| formula | symmetry | case | method | magnetic moment [μB per atom] | lab value |
|---|---|---|---|---|---|
| HfTiVN$_3$ | C2/c | - | RPBE | 0.2 | - |
| AgCrSe$_2$ | R3m | AFM, alternating (0001) planes | DFT (PBEsol) | 0.0 | AgCrSe2 (hexagonal delafossite-type, polar R3m): saturation moment per atom = 0.7 μB (single crystal, in a saturating field, pulsed-field magnetization) |
| bcc Fe | Im$\bar{3}$m | - | DFT (LDA) | 2.0 | saturation moment per atom = 2.22 μB (magnetization) |
| VFeS$_2$F$_2$ | Pmm2 | - | rev-vdW-DF2 | 0.5 | - |